First-principles data

GGA-PBEsol run on C3 Hf3 N3 Sc2 Y1 (space group Cm) finished: volume = 12.3 Å³/atom
r²SCAN run on Sr-Ag-Bi compound SrAgBi (space group P4/nmm) finished: volume = 29.9 Å³/atom; vs experimental value: SrAgBi (P63/mmc): volume 29.10 Å³/atom (diffraction)
r²SCAN+rVV10 run on Cr-Rh compound CrRh₅ (space group P-62m) finished: volume = 13.2 Å³/atom
HSE06 run on barium strontium lutetium oxide Ba₂SrLu₄O₉ (space group R32) finished: volume = 16.1 Å³/atom
PET-OMAD-S (machine-learned potential) run on cadmium tantalum nitride Cd₂TaN₃ (space group C2/m) finished: volume = 12.3 Å³/atom
PET-OMAD-S (machine-learned potential) run on Ti-Ir-Ga compound Ti₈Ir₂Ga (space group C2/m) finished: volume = 15.4 Å³/atom
HSE06 run on rubidium potassium cobalt hydride Rb₂KCoH₆ (space group Fm-3m) finished: volume = 14.8 Å³/atom
GGA-PBEsol run on As1 Cs2 Ga2 O1 P1 (space group Cm) finished: volume = 25.1 Å³/atom
r²SCAN run on Mg3CdSeTe3 (space group Amm2) finished: volume = 32.2 Å³/atom
GGA-PBEsol run on ordered Mg₀.₄Cd₀.₄Hg₀.₂Se₀.₂Te₀.₈ (space group Cm) finished: volume = 32.6 Å³/atom
r²SCAN run on ordered ZnS₀.₂₅Se₀.₅Te₀.₂₅ (space group Amm2) finished: volume = 23.3 Å³/atom
SG4 run on Ag3Cu (space group P63/mmc) finished: volume = 15.4 Å³/atom
EAM (force field) run on Au-Ag compound Au₃Ag₈ (space group C2/m) finished: volume = 16.8 Å³/atom
optB88-vdW run on copper mercury tin sulfide Cu₂HgSnS₄ (space group Pmn2₁) finished: volume = 22.4 Å³/atom
PET-OMat-S (machine-learned potential) run on Hf5Ru4In (space group P4/mmm) finished: volume = 18.2 Å³/atom
SOGGA run on W-Pt compound WPt₃ (space group I4/mmm) finished: volume = 14.8 Å³/atom